DFT results

[r²SCAN] silver(II) oxide (AgO) (C2/m, No. 12): average volume per atom = 13 A^3/atom [experiment: AgO (C2/c): volume 13.33 Å³/atom (diffraction)]
[PBEsol] cubic Ti₃Sb: net magnetization = 0.0 μB/atom
[PBEsol] sodium lead tin fluoride (Na₂PbSnF₆) (R3, No. 146): net magnetization = 0.0 μB/atom
[PBE] Pt-In-Ga compound PtInGa (F4̄3m, No. 216): net magnetization = 0.0 μB/atom
[r²SCAN+rVV10] AgAlS2 (P3m1): average volume per atom = 18 A^3/atom [experiment: volume 18.14 Å³/atom (diffraction)]
[r²SCAN] La-Zn compound La₂Zn₁₇ (R3̄m, No. 166): calculated electronic band gap = 0.0 eV
[r²SCAN] bismuth indium sulfide (BiInS₂) (R3̄m, No. 166): average volume per atom = 26 A^3/atom
[HSE06] potassium yttrium copper sulfide (KY₂CuS₄) (Cmcm, No. 63): calculated minimum direct band gap = 2.14 eV, mass per unit volume = 3.71 g/cm³, E_hull (compound itself excluded from the hull) = -15 meV atom⁻¹
[r²SCAN, for one domain at 0 K] barium orthotitanate (Ba₂TiO₄) (Fmm2, No. 42): magnitude of the longitudinal piezoelectric coefficient d_33 along c = 27.8 pC/N
[r²SCAN+U] sodium nickel oxide (Na₂NiO₃) (C2/m, No. 12): mass per unit volume = 4.24 g/cm³, E_hull (compound itself excluded from the hull) = 21 meV atom⁻¹
[r²SCAN+rVV10] cesium platinum carbide (Cs₂PtC₂) (P3̄m1, No. 164): net magnetization = 0.0 μB/atom
[r²SCAN+rVV10] hexagonal lithium cadmium borate: net magnetization = 0.0 μB/atom
[PBE] Sr6O3N2 (C2/m): net magnetization = 0.0 μB/atom
[r²SCAN+rVV10] ZnGaSiAs₃ (Cm, No. 8): m_h* along the heaviest direction = 14.15 m0, energy separation to the next band at the valence band maximum = 0.36 eV, smallest vertical gap to the next band up among states near the conduction band edge = 0.90 eV, minimum VB1–VB2 splitting over states near the VBM = 0.29 eV, magnitude of the exchange splitting of the conduction band edge = 0.00 eV, depth of the highest opposite-spin valence state below the valence band maximum = 0.00 eV
[HSE06] PbTe (R-3m): calculated minimum direct band gap = 0.87 eV [experiment: PbTe (rocksalt, Fm-3m): smallest direct gap 0.32 eV (300 K, direct)]
[a learned potential, on a structure that the potential relaxed and DFT didn't] yttrium palladium hydride (YPdH₃) (Pm3̄m, No. 221): V_MLIP (MLIP-relaxed geometry, not DFT-relaxed) = 9.84 A^3/atom, formation energy from a machine-learning potential on its own relaxed structure without DFT relaxation = -0.463 eV atom⁻¹, ML-potential decomposition energy (negative if stable, structure relaxed by the potential and not by DFT) = 169 meV atom⁻¹